Calculated properties

- ordered In0.2Al0.8N in R-3m, #166, +0.8% biaxial strain in the (0001) plane: DFT (r2SCAN) cell volume per atom 9.2 Å^3/atom
- SnRaCl6 in R-3, #148: r²SCAN+SOC cell volume per atom 27.4 Å^3/atom
- Al4In3P7 in R3m, #160: PBEsol+D3(BJ) cell volume per atom 22.2 Å^3/atom
- Al2GaP2As in I-4m2, #119, +1.5% biaxial strain in the (001) plane: DFT (r2SCAN) cell volume per atom 21.5 Å^3/atom
- ordered In2Si0.5Ge0.5STe2 in Amm2, #38: DFT-PBEsol cell volume per atom 25.6 Å^3/atom
- ordered Rb0.2Cs0.6K0.2F in Cm, #8: hybrid DFT (HSE06) cell volume per atom 25.2 Å^3/atom
- Mg8Cu2AlZn in P422, +0.5% uniaxial strain along [001]: DFT-PBEsol cell volume per atom 18.8 Å^3/atom
- Ca2SnO4 in Pbam, at 6 GPa: PET-OMat-S+D3(BJ) (machine-learned potential) cell volume per atom 12.6 Å^3/atom [observed: Ca2SnO4 (Pbam) at ambient pressure: volume 13.02 Å³/atom (diffraction)]
- ordered Cd0.5Hg0.5S0.5Te0.5 in Pmm2, #25: DFT (LDA) cell volume per atom 28.9 Å^3/atom
- C2ClNO in P-1, #2, at 1.5 GPa: r²SCAN+D3(BJ)-ATM cell volume per atom 15.3 Å^3/atom
- gray tin (tin), +2.4% biaxial strain in the (001) plane: hybrid DFT (HSE06) cell volume per atom 36.1 Å^3/atom [observed: unstrained Sn (Fd-3m): volume 34.19 Å³/atom (diffraction)]
- AlAuPd2 in P4/mmm, #123: DFT (LDA) cell volume per atom 14.5 Å^3/atom
- ordered In0.5Ga0.5P0.25As0.75 in R3m, #160, +3% biaxial strain in the (10-10) plane: Hartree-Fock cell volume per atom 27.1 Å^3/atom
- SnB in R3m: MS-PBEl cell volume per atom 16.3 Å^3/atom
- InTaSe2 in P-6m2, #187: HISS cell volume per atom 23.5 Å^3/atom
- LuYPSbO8 in I-4m2, #119: SevenNet-0+D3(BJ) (machine-learned potential) cell volume per atom 13.1 Å^3/atom